Cl3 K2 Na1 (space group P-3m1), (0001) in-plane biaxial strain of +1.5%, no out-of-plane cell relaxation
functional: HSE06@PBE
calculated Eg (direct): 6.319 eV

NaHF2 (space group R-3m)
functional: optB86b-vdW
calculated Eg: 6.98 eV

Ag1 Cl6 Cs2 Sc1 (space group P-3m1)
functional: PBE+U
average volume per atom: 31.9 Å³ per atom

TiAl (space group P-6m2)
functional: r2SCAN
average volume per atom: 16.6 Å³ per atom

Hf1 Ni2 Sb1 (space group P63/mmc), biaxial ε∥ = +3%, (11-20) plane
functional: MACE-MPA-0 (machine-learned potential)
strain energy Es: 16.61 meV/atom
mean biaxial stress (tension positive): 5.004 GPa

ZnO (space group F-43m)
functional: PBE+D3(BJ)
average volume per atom: 12.1 Å³ per atom
experimental value: ZnO (P63mc): volume = 11.90 Å³/atom (293 K, diffraction)

Mo1 Se4 W1, two-dimensional structure, uniaxial strain εyy = +1.5%, y in-plane and ⊥ shortest lattice vector
functional: Stillinger-Weber (force field)
remark: without LO-TO splitting
highest-frequency Γ mode without LO–TO splitting: 392 1/cm

Be2 S4 Se1 Zn3 (space group R3m), +2.4% axial strain in the [11-20] direction
functional: PBEsol
harmonic average of the effective mass of holes over crystal directions: 0.484 m_0
strain energy Es: 3.146 meV/atom
uniaxial stress (tension positive): 2.434 GPa

Ag1 Ni1 Sn1 (space group I4/mmm)
functional: PET-OMat-S (machine-learned potential)
formation energy per atom: -0.01 eV per atom

Cr1 Mo1 N3 Nb1 (space group Imm2)
functional: SevenNet-0 (machine-learned potential)
lowest Γ-point phonon frequency excluding acoustic modes (imaginary reported as negative): 67.92 1/cm

Sn4Se5S3 (space group Cm), +1% uniaxial strain along [100], other dimensions held
functional: PBE
strain energy Es: 0.543 meV/atom
uniaxial stress (tension positive): 0.644 GPa

MgZn4O5 (space group R3m)
functional: SevenNet-l3i5+D3(BJ) (machine-learned potential)
average volume per atom: 12.1 Å³ per atom

Mo1 N2 V1 (space group P-6m2), (0001) in-plane biaxial strain of -1.5%, no out-of-plane cell relaxation
functional: r2SCAN
DOS near EF (about ±0.2 eV): 0.499 states/eV per atom
strain energy Es: 11.14 meV/atom
mean biaxial stress (tension positive): -12.84 GPa

MgZnSSe (space group P3m1)
functional: PBE0@PBE
calculated Eg (direct): 3.391 eV

Mo1 O12 W3 (space group R-3), biaxial ε∥ = -1%, (11-20) plane
functional: PET-OMAD-S (machine-learned potential)
average volume per atom: 13.0 Å³ per atom

Pt1 Te2, two-dimensional structure, under an in-plane biaxial strain of +1%
functional: PBEsol
average in-plane stress σ2D (+ tensile, − compressive): 0.857 N/m

Ag1 Cu3 Ni2 (space group Pm), biaxial ε∥ = +1.2%, (001) plane
functional: LDA
DOS near EF (about ±0.2 eV): 0.604 states/eV per atom
strain energy Es: 3.293 meV/atom
mean biaxial stress (tension positive): 3.920 GPa

Bi2 S3, two-dimensional structure, εxx = +6%, other strain components zero, x ∥ shortest lattice vector
functional: PBE+D3
calculated Eg (direct): 1.260 eV

CuBiSCl2 (space group Cmcm)
functional: PBEsol
calculated Eg: 0.59 eV
experimental value: band gap = 1.25 eV (orthorhombic Cmcm, powder, UV-vis-NIR diffuse reflectance)

Fe3 Ni4 Pd4 Pt1 (space group Pmm2)
functional: EAM (force field)
remark: without LO-TO splitting
highest-frequency Γ mode without LO–TO splitting: 282 1/cm

NaBiS2 (space group P-6m2), on the lattice of InBiS2
functional: HSE06
calculated Eg: 1.69 eV
experimental value: NaBiS2 (alloy, Fm-3m): band gap = 1.4 eV (nanostructure, optical absorption)

Ba2 Bi1 O6 Ta1 (space group Pmm2)
functional: AM05
calculated Eg (direct): 2.295 eV
experimental value: Ba2 Bi1 O6 Ta1 (R-3): band gap = 3.2 eV (film, 40 nm, optical absorption)

Hf1 Se8 Zr3 (space group Cmmm)
functional: PBEsol
remark: doubtful
DOS near EF (about ±0.4 eV): 0.431 states/eV per atom

Ba1 O6 Sr1 Ti2 (space group P4/mmm), biaxial ε∥ = +1.2%, (100) plane
functional: PET-OMAD-S (machine-learned potential)
strain energy Es: 3.613 meV/atom
mean biaxial stress (tension positive): 3.890 GPa

Cl6 K2 Ta1 (space group Fm-3m), uniaxial strain ∥ [110]: +3%, transverse dimensions constant
functional: PET-MAD-S 1.6 (machine-learned potential)
strain energy Es: 1.971 meV/atom
uniaxial stress (tension positive): 0.719 GPa

Cu1 Ga1 I4 (space group I-4), biaxial ε∥ = +2.25%, (001) plane
functional: HSEsol
calculated Eg (direct): 2.927 eV

I2 S1 Sb2 Se1, two-dimensional structure, under an in-plane biaxial strain of -3%
functional: PBE+D3
remark: doubtful
harmonic average of the effective mass of holes over crystal directions: 1.373 m_0

C1 Ge2 La1 Mn2 (space group P4/mmm)
functional: MACE-MPA-0 (machine-learned potential)
B0: 101 GPa

W2SeS6O3 (space group Cmmm)
functional: HSE06
calculated Eg: 0.00 eV

Ge1 Mn2 Si1 (space group P21)
functional: PBE
DOS near EF (about ±0.2 eV): 0.688 states/eV per atom
spin polarization around the Fermi energy: -42.94 %
largest local magnetic moment (spin contribution): 1.123 μB

Ag1 Co2 Cu1 (space group R3m)
functional: EAM (force field)
B0: 138 GPa

cubic PbTiO3 (space group Pm-3m), Pmmm prior to relaxation
functional: GW (G₀W₀@LDA)
calculated Eg: 2.81 eV